Simulation summary

Sr2ZnPAs in Cmc21, (110) surface, 8.2 Å film / optB88-vdW / calculated band gap: 0.94 eV
Hf3Zr2CN4 in C2/m / HSE06 / density of states within about 0.4 eV of the Fermi level: 0.238 states/eV per atom
HfNa2I6 in R-3 / LDA / hole mass (harmonic mean over directions): 0.699 m_e
Nb5Ru3 in P4/mmm, (110) surface, 11.2 Å film / WC / work function: 3.95 eV
CsRb3Au4O4 in Imm2 / PBEsol / shear modulus (Hill average): 11.68 GPa / Young's modulus (Hill average): 30.79 GPa / highest zone-centre vibration of the computed cell: 548.1 cm⁻¹ / energy of mixing from RbAuO and CsAuO in the I4/mmm structure: 4.297 meV/atom / Poisson's ratio (Hill average): 0.318 / longitudinal speed of sound in a polycrystal: 2.484 km/s
Au3BaSi in C2/m, La-for-Ba substitution, 1-in-6 replacement / r²SCAN / substitution energy: -0.20 eV
ZnRh2Hf in Fm-3m, Cu-for-Rh substitution, 1-in-16 replacement / HSE06 / density of states within about 0.4 eV of the Fermi level: 0.255 states/eV per atom
NiNb in P4/mmm / HSE06 (remark: doubtful: it includes the strain energy of another functional's geometry) / formation energy: -0.07 eV per atom [measured: Nb6.5Ni6.5 (alloy, R-3m): formation enthalpy = -293.8 kJ/mol (calorimetry)]
BiHgBaNa in F-43m, (110) facet, thickness t = 11.3 Å / HSE06 / calculated band gap: 1.06 eV
ScClI2 in C2/m / r²SCAN+D3(BJ) / mean spacing of the layers: 6.842 Å
Y3PSb2 in I4/mmm / MS-B86bl (remark: doubtful: it includes the strain energy of another functional's geometry) / formation energy: -1.33 eV per atom
Hf3PtSe8 in C2/m / r²SCAN+D3(BJ) / hole mass (harmonic mean over directions): 0.371 m_e
Bi2Ti6P, film with its surfaces parallel to the (10-10) planes, thickness ≈ 12 Å, indices referred to the ordered cell, Ta substituted for the outermost Ti / TASK / work function: 3.66 eV
Ru3Ti5, film with its surfaces parallel to the (110) planes, ≈9 Å thick, Ru → Ni substitution at the outermost Ru sites / HISS / work function: 4.09 eV
PtHfS2Se2 in P-3m1, neutral Pt-on-S antisite defect, 24 atoms per supercell / r²SCAN+rVV10 / mean outward shift of the defect site's first shell of neighbours: -0.090 Å / largest shift of a host atom: 0.137 Å
ordered Sr0.5Ca0.5F in R-3m / r²SCAN / lattice constant a: 4.140 Å / lattice constant c: 18.62 Å / density: 2.987 g/cm³ / mean distance to the nearest neighbour: 2.338 Å / shortest distance between two atoms: 2.275 Å
Sn2HfS2Se4 in C2/m / PET-OMat-S+D3(BJ) (machine-learned potential) / lowest optical phonon at the zone centre (negative if imaginary): 37.08 cm⁻¹
NaSr2TlCl6 in R3, Sc substituting for Sr (site 2 of 2), 1 in 8 / HSE06 / calculated widest gap near the Fermi level: 3.940 eV / calculated gap between filled and empty levels: 1.680 eV / net spin moment of the cell: 1 μB / largest spin moment on one atom: 0.791 μB
MoNbTaP3 in Amm2 / PBEsol / formation energy: -0.96 eV per atom
Hf3S5Te in P31m, sheet, 2 layers / r²SCAN+D3(BJ) / hole mass (harmonic mean over directions): 0.274 m_e
Ru2W2NbTa3 in Pmm2, neutral Ta-on-Ru antisite defect, 32 atoms per supercell / r²SCAN / mean outward shift of the defect site's first shell of neighbours: 0.023 Å / largest shift of a host atom: 0.029 Å
GaPdBaGe2 in Fmm2 / r²SCAN / volume: 21.9 Å³ per atom
Zn5Pd2 in P4/mbm, (100) facet, thickness t = 4.4 Å / r²SCAN / work function: 4.11 eV
TiHf3N in Pm-3m / HSE06 / calculated band gap: 0.00 eV